Calculated properties

compound; symmetry; case; method; result; experiment
V3Al9Ge; P63/mmc; -; GGA-PBE; maximum atom-resolved spin moment 0.000 μ_B; -
WMo3SeTe7; Pm; -; rev-vdW-DF2; DOS near EF (about ±0.4 eV) 0.340 states/eV per atom; -
ThAu2; P6/mmm; -; WC; computed bandgap energy 0.00 eV; -
LuYAl2O6; R32; at 6 GPa; r²SCAN; "unit-cell edge length a 5.203 Å; cell length c 12.45 Å; density ρ 7.065 g/cm³; average nearest-neighbor distance ⟨dNN⟩ 1.935 Å; shortest bond length from Al to its first coordination sphere 1.864 Å; maximum distance from Al to its first-shell neighbors 1.871 Å"; -
IrPtCuAl3; Pmmm; -; GGA-PBEsol; DOS near EF (about ±0.2 eV) 0.340 states/eV per atom; -
TiReSSe3; P3m1; on the lattice of NbReSSe3; DFT-LDA; net magnetic moment μ 0.00 Bohr magnetons per atom; -
ordered Sn0.5Ge0.5O2; Cmmm; -3% uniaxial strain along [001]; GGA-PBE; V/N 11.4 Å^3/atom; -
Pt3Ni3GeSi2; Pm; -; DFT-LDA; DOS near EF (about ±0.2 eV) 0.248 states/eV per atom; -
TiMo4; R-3m; -; GGA-PBEsol; DOS near EF (about ±0.2 eV) 0.902 states/eV per atom; -
KScHf2O6; Amm2; -; PET-OMat-S (machine-learned potential); V/N 14.0 Å^3/atom; -
Ga6P3As2Sb; Cm; +2% biaxial strain in the (010) plane; GGA-PBEsol; "energy relative to the unstrained structure 8.116 meV atom⁻¹; mean biaxial stress (tension positive) 2.929 GPa"; -
TaWSe2Te2; P-6m2; -0.75% biaxial strain in the (0001) plane; PBE+D3(BJ); V/N 22.3 Å^3/atom; -
rock-salt NaCl; Fm-3m; at 1 GPa; r²SCAN; V/N 21.1 Å^3/atom; NaCl (Fm-3m) at ambient pressure: volume = 22.43 Å³/atom (298 K, diffraction)
Pd2Ni2GeSi3; Pm; -0.5% biaxial strain in the (001) plane; GGA-PBE; "DOS near EF (about ±0.2 eV) 0.346 states/eV per atom; energy relative to the unstrained structure 0.525 meV atom⁻¹; mean biaxial stress (tension positive) -1.067 GPa"; -
CoZnTe2; P-3m1; +1.5% uniaxial strain along [11-20]; GGA-PBEsol; mean strain normal to the load axis -0.548 %; -
CaLa2Te4; I-42d; -; r²SCAN; "density ρ 6.019 g/cm³; average nearest-neighbor distance ⟨dNN⟩ 3.216 Å; unit-cell edge length a 9.656 Å; cell length c 9.803 Å; Te-site bond length averaged over the 9 nearest neighbours 3.487 Å"; -